Calculated properties

When Mo0.5W0.5Se2 (monolayer, P63/mmc) is measured, the optical gap is 1.65 eV (monolayer, 12 K, photoluminescence).
Task: estimate the r2SCAN+D3(BJ) result for a sheet of WMoSe4 [C2/m] (3 layers).
Answer: calculated energy gap 1.20 eV

Q: What does HSEsol give for a (100) thin film of OsSb<sub>2</sub> (about 9 Å thick, with bismuth in place of the outermost antimony)?
A: The calculated energy gap is 0.00 eV.

Q: What does DFT-LDA give for a sheet of TiZrNTe2 [R3m] (3 layers) (remark: doubtful)?
A: The work function is 4.62 eV.

Task: estimate the PBE+D3(BJ) result for a two-dimensional crystal of monoclinic VTiSe<sub>2</sub>Te<sub>2</sub> [Pm] (2-layer slab).
Answer: total magnetic moment per atom 0.22 Bohr magnetons per atom

In the lab, MgTi2O5 (Cmcm) shows a volume of 11.37 Å³/atom (diffraction).
Q: What does rigid-ion Morse (force field) give for karrooite (MgTi2O5) [Cmcm]?
A: The cell volume per atom is 11.7 Å^3/atom.

Q: What does GGA-PBE give for a (0 0 1) slab of cubic MnSe [Fm-3m] (slab thickness = 10.2 Å)?
A: The DOS within ~0.2 eV of E<sub>F</sub> is 0.742 states/eV per atom, the spin polarisation of the electronic states near the Fermi level is -19.82 % and the largest local spin magnetic moment μ<sub>spin</sub> is 3.848 μ_B.

In experiments on TiO2 (rutile, P42/mnm), the electron affinity is 4 eV.
Q: What does r²SCAN give for the (001) surface of TiO2 [Pnma] (4.5 Å film)?
A: The electron affinity (EA) is 4.06 eV.

Task: estimate the r²SCAN result for orthorhombic WSiGe [Cmmm].
Answer: DOS within ~0.2 eV of E<sub>F</sub> 0.115 states/eV per atom